Q: What does r2SCAN meta-GGA give for a (112̄0)-oriented surface of rhombohedral Li₃AgPCl [R3m, rhombohedral] (14.2 Å film)?
A: The EA is 2.6 eV.

Task: estimate the WC result for a two-dimensional structure of β-InSe (1 layer).
Answer: EA 4.4 eV
Experiment gives InSe (layered, R3m) an electron affinity of 4.45 eV (few layers).

Task: estimate the DFT (PBE) result for a sheet of W4Te3Se5 (remark: doubtful).
Answer: EA 3.3 eV

Task: estimate the DFT (PBEsol) result for a (112̄0)-oriented surface of rhombohedral NaBiF₄ (sodium bismuth fluoride) [R3̄m, rhombohedral] (4.1 Å film).
Answer: EA 2.5 eV

Task: estimate the DFT (PBEsol) result for a sheet of Bi2BrCl5 (remark: doubtful).
Answer: EA 4.2 eV

Task: estimate the DFT-LDA result for the (110) surface of zinc-blende ZnS [F-43m] (7.6 Å film).
Answer: EA 3.9 eV
Experimentally, it has an electron affinity of 3.8 eV ((110) face, photoemission ionisation energy minus band gap).

Task: estimate the PBE0@PBE result for a (0 1 0)-oriented surface of monoclinic InGaAl₂N₄ (indium gallium aluminum nitride) [Cm, monoclinic] (4.9 Å film).
Answer: EA 3.7 eV

Q: What does SCAN give for a (0 0 1)-oriented surface of rock salt PbSe [Fm3̄m, cubic] (6.2 Å film)?
A: The EA is 3.1 eV.
In experiments on PbSe (Fm-3m), the electron affinity is 4.2 eV.